Computed values

Q: What does HSE06 give for Li incorporated on the As sublattice (4-fold site) in Cd2GeAs4 (Pnma, #62) (1-in-16 replacement) (remark: doubtful)?
A: The computed largest E_g near the Fermi energy is 0.774 eV and the computed E_LUMO − E_HOMO is 0.774 eV.

Task: estimate the HSE06 result for Re incorporated on the Ti sublattice in ilmenite-type NiTiO3 (1-in-8 replacement) (remark: not the ground state; doubtful).
Answer: computed largest E_g near the Fermi energy 1.663 eV, computed E_LUMO − E_HOMO 1.663 eV, M_tot per cell 13 Bohr magnetons and maximum local spin moment 2.264 Bohr magnetons

Task: estimate the SCAN+rVV10 result for Rh incorporated on the Ag sublattice in chalcopyrite AgInS2 (12.5% Rh-doped).
Answer: computed largest E_g near the Fermi energy 0.342 eV and computed E_LUMO − E_HOMO 0.000 eV
Experiment gives undoped AgInS2 (chalcopyrite, I-42d) a band gap of 1.91 eV (300 K, direct, unpolarised light, photoconductivity).

Q: What does HSE06 give for Ni incorporated on the In sublattice in wurtzite InP (1-in-18 replacement)?
A: The computed largest E_g near the Fermi energy is 0.440 eV and the computed E_LUMO − E_HOMO is 0.243 eV.
Experimentally, InP (P63mc) has a band gap of 1.42 eV (nanostructure, 300 K, photoluminescence).

Q: What does RS-DDH give for chalcopyrite ZnGeAs2 (I-42d, #122)?
A: The computed largest E_g near the Fermi energy is 0.707 eV and the computed E_LUMO − E_HOMO is 0.707 eV.
As measured, it has a band gap of 1.16 eV (thermal gap, extrapolated to 0 K, conductivity).

Task: estimate the AM05 result for Mg incorporated on the Ag sublattice (site 3 of 4) in Ag2WO4 (Pnnm, #58) (1-in-16 replacement).
Answer: computed largest E_g near the Fermi energy 1.077 eV and computed E_LUMO − E_HOMO 0.000 eV
Measurements on undoped Ag2WO4 (Fd-3m) find a band gap of 3.21 eV (powder, diffuse reflectance).

Task: estimate the mBEEF result for a neutral Zn-on-Te antisite in Zn4Se3Te (I-42m, #121) (32 atoms/cell).
Answer: computed largest E_g near the Fermi energy 0.844 eV and computed E_LUMO − E_HOMO 0.000 eV

Q: What does r2SCAN give for SrRhO6At (P312, #149)?
A: The computed largest E_g near the Fermi energy is 1.298 eV and the computed E_LUMO − E_HOMO is 0.651 eV.

Q: What does HSE06 give for As incorporated on the Ge sublattice in CaMgGe (Pnma, #62) (1-in-8 replacement)?
A: The computed largest E_g near the Fermi energy is 0.299 eV and the computed E_LUMO − E_HOMO is 0.000 eV.

Task: estimate the HSE06 result for a neutral Te-site vacancy in a sheet of ZrTe (36 atoms/cell) (remark: doubtful).
Answer: computed largest E_g near the Fermi energy 0.202 eV, computed E_LUMO − E_HOMO 0.202 eV and M_tot per cell 2 Bohr magnetons

Q: What does LMBJ give for S incorporated on the O sublattice (4-fold site) in Mg2PdO4 (Cmmm, #65) (12.5% S-doped)?
A: The computed largest E_g near the Fermi energy is 2.396 eV and the computed E_LUMO − E_HOMO is 2.396 eV.

Task: estimate the GW (G₀W₀@r²SCAN) result for vanadium incorporated on the S sublattice in SO3 (P21/c, #14) (1-in-8 replacement) (remark: doubtful).
Answer: computed largest E_g near the Fermi energy 3.312 eV

Q: What does r2SCAN give for Al incorporated on the Ge sublattice in Na2Ga2GeSe6 (Fdd2, #43) (1-in-4 replacement) (remark: doubtful: the moment doesn't fit the electron count, so bands are partly filled on this k-mesh)?
A: The computed largest E_g near the Fermi energy is 2.247 eV and the computed E_LUMO − E_HOMO is 0.000 eV.

Q: What does ωB97X give for SnPtS4 (P-3m1, #164)?
A: The computed largest E_g near the Fermi energy is 5.775 eV and the computed E_LUMO − E_HOMO is 5.775 eV.

Task: estimate the optPBE-vdW result for Pb2Sn2SeTe3 (P1, #1).
Answer: computed largest E_g near the Fermi energy 0.593 eV and computed E_LUMO − E_HOMO 0.593 eV

Task: estimate the r²SCANh result for a neutral La-site vacancy in LaLuAl2O6 (Imm2, #44) (40 atoms/cell).
Answer: computed largest E_g near the Fermi energy 4.632 eV, computed E_LUMO − E_HOMO 0.000 eV, M_tot per cell 2.986 Bohr magnetons and maximum local spin moment 0.680 Bohr magnetons

Q: What does DD-r²SCANH give for P incorporated on the N sublattice in Sr3NBi (P63/mmc, #194) (1-in-6 replacement)?
A: The computed largest E_g near the Fermi energy is 0.998 eV and the computed E_LUMO − E_HOMO is 0.998 eV.
Experimentally, Sr3NBi (Pm-3m) has an optical gap of 0.89 eV (at an unstated temperature, by diffuse reflectance, on a powder).

Q: What does HSE06 give for a neutral Ba-site vacancy in Ba2LuBiO6 (C2/m, #12) (30 atoms/cell)?
A: The computed largest E_g near the Fermi energy is 2.705 eV, the computed E_LUMO − E_HOMO is 0.000 eV, the M_tot per cell is 2 Bohr magnetons and the maximum local spin moment is 0.195 Bohr magnetons.

Task: estimate the HISS result for zinc blende BeS (F-43m, #216).
Answer: computed largest E_g near the Fermi energy 4.556 eV and computed E_LUMO − E_HOMO 4.556 eV
As measured, it has a band gap of 5.5 eV.

Task: estimate the HSE06 result for Cd6Hg4Zn2SbSe11 (Cm).
Answer: computed largest E_g near the Fermi energy 0.340 eV and computed E_LUMO − E_HOMO 0.000 eV

Task: estimate the GW (G₀W₀@HSE06) result for InHS (P-1, #2).
Answer: computed largest E_g near the Fermi energy 2.873 eV and computed E_LUMO − E_HOMO 2.873 eV

Q: What does HLE16 give for Si incorporated on the Sn sublattice in Sr3Sn2O7 (Cmcm, #63) (12.5% Si-doped)?
A: The computed largest E_g near the Fermi energy is 2.547 eV and the computed E_LUMO − E_HOMO is 2.547 eV.

Q: What does MS0 give for Ca2Mg2CuP3 (P63/mmc, #194)?
A: The computed largest E_g near the Fermi energy is 0.874 eV and the computed E_LUMO − E_HOMO is 0.874 eV.

Task: estimate the N12-SX result for beta-SrCN2.
Answer: computed largest E_g near the Fermi energy 4.374 eV and computed E_LUMO − E_HOMO 4.374 eV

Task: estimate the r²SCAN+D3(BJ) result for a neutral N-site vacancy in Zr2N2O (I4/mmm, #139) (25 atoms/cell).
Answer: computed largest E_g near the Fermi energy 1.270 eV and computed E_LUMO − E_HOMO 0.000 eV

Q: What does HSE06 give for Y incorporated on the Sn sublattice in chalcopyrite-type ZnSnSb2 (12.5% Y-doped)?
A: The computed largest E_g near the Fermi energy is 0.567 eV and the computed E_LUMO − E_HOMO is 0.000 eV.
Experiment gives undoped ZnSnSb2 (chalcopyrite, I-42d) a band gap of 0.4 eV.

Q: What does HSE06 give for a neutral K-site vacancy (11-fold site) in K2AuAsS4 (P21/m, #11) (32 atoms/cell)?
A: The computed largest E_g near the Fermi energy is 1.782 eV and the computed E_LUMO − E_HOMO is 0.000 eV.

Task: estimate the HISS result for a neutral Cr-site vacancy in KGaCr2O8 (C2/m, #12) (36 atoms/cell).
Answer: computed largest E_g near the Fermi energy 3.779 eV, computed E_LUMO − E_HOMO 3.779 eV, M_tot per cell 2 Bohr magnetons and maximum local spin moment 0.834 Bohr magnetons

Task: estimate the optB88-vdW result for Se incorporated on the Br sublattice in Sn3Br2I4 (P-3m1, #164) (12.5% Se-doped) (remark: doubtful: the moment doesn't fit the electron count, so bands are partly filled on this k-mesh).
Answer: computed largest E_g near the Fermi energy 1.544 eV and computed E_LUMO − E_HOMO 0.000 eV

Task: estimate the HSE06 result for Cu incorporated on the Ag sublattice in trigonal silver fulminate (AgNCO) (1-in-6 replacement).
Answer: computed largest E_g near the Fermi energy 3.979 eV and computed E_LUMO − E_HOMO 3.979 eV

Task: estimate the LDA result for Sn incorporated on the In sublattice (site 2 of 3) in BiIn3Se6 (P21/m, #11) (1-in-12 replacement).
Answer: computed largest E_g near the Fermi energy 0.394 eV and computed E_LUMO − E_HOMO 0.000 eV

Task: estimate the HSE06 result for a neutral O interstitial in K3NiO2 (P42/mnm) (24-atom cell) (remark: doubtful).
Answer: computed largest E_g near the Fermi energy 1.087 eV